Calculated properties

Crystal, Symmetry, Case, observed, Theory, Remark, Result
AgPS3, "Immm, orthorhombic", -, -, r2SCAN+SOC, -, formation energy -0.10 eV per atom
CsNa2As, "R-3m, rhombohedral", -, -, PET-MAD-S 1.6 (machine-learned potential), -, formation energy -0.48 eV per atom
orthorhombic perovskite yttrium indium oxide, -, "under biaxial strain of +1.6% in the (010) plane, other dimensions fixed", "unstrained YInO3 (P63cm): highest zone-centre phonon = 611 cm⁻¹ (powder, 295 K, Raman)", r²SCAN, without LO-TO splitting, highest-frequency Γ mode without LO–TO splitting 592 cm⁻¹
YScV2O8, "I-4, tetragonal", -, -, r2SCAN+D3(BJ)-ATM, -, atomic volume 11.0 Å³/atom
B2 NiAl, Pm-3m, -, -, revTPSS, -, electronic density of states near the Fermi level (within about 0.2 eV) 0.413 states/eV per atom; avg. Fermi velocity v_F 6.995 10⁵ m/s
VBiO5, C2/c, -, -, HSE06, -, formation energy -1.48 eV per atom
TiRu5, "Amm2, orthorhombic", -, -, r²SCAN, -, cell length a 4.320 angstrom; unit-cell parameter b 8.159 angstrom; length of lattice vector c 4.711 angstrom; crystallographic density D_x 11.06 g cm⁻³; average nearest-neighbor distance 2.665 angstrom; mean nearest-neighbour (NN) distance of titanium for a coordination number of 12 2.706 angstrom
NaScTi2O6, "R3, rhombohedral", -, -, PBEsol+U, doubtful, m_e* 1.71 m_0
Al3B2As5, R3m, "+2.4% biaxial strain in the (10-10) plane, other dimensions held", -, r²SCAN, -, lowest optical phonon frequency at Γ (imaginary shown as negative) 58.96 cm⁻¹
MgCd3S2Se2, "R3m, rhombohedral", "(0001) biaxial strain, ε = -2%", -, r2SCAN+SOC, -, strain energy 7.386 meV per atom; mean in-plane stress σ_∥ (positive = tensile) -2.888 GPa
Cs3Na3H4F2, Amm2, -, -, PBEsol, -, directionally averaged hole effective mass (harmonic mean) 1.193 m_0; maximum zone-centre vibrational frequency of the computational cell 813.8 cm⁻¹
RhGaS, Pmn21, -, -, r²SCAN, -, lowest optical phonon frequency at Γ (imaginary shown as negative) 86.63 cm⁻¹
InGaO3 II, -, -2.25% uniaxial deformation along [11-20], "unstrained InGaO3 (β-Ga2O3 type, C2/m): band gap = 3.3 eV (approximate)", r²SCAN, -, computed E_g 2.26 eV
beryllium telluride, "F-43m, cubic", sheared by +2.25% between the [110] and [001] axes, unstrained BeTe (F-43m): smallest direct gap = 4.2 eV, WC, "doubtful: the pseudopotential, basis or grid may have caused an error", computed minimum direct band gap 3.414 eV
SnZrCl6, "R-3, rhombohedral", +1.6% uniaxial deformation along [0001], -, LDA, -, lowest optical phonon frequency at Γ (imaginary shown as negative) 52.61 cm⁻¹
CdZnSi2SbP3, "P1, triclinic", P = 6 GPa, -, GLLB-SC, -, computed minimum direct band gap 1.592 eV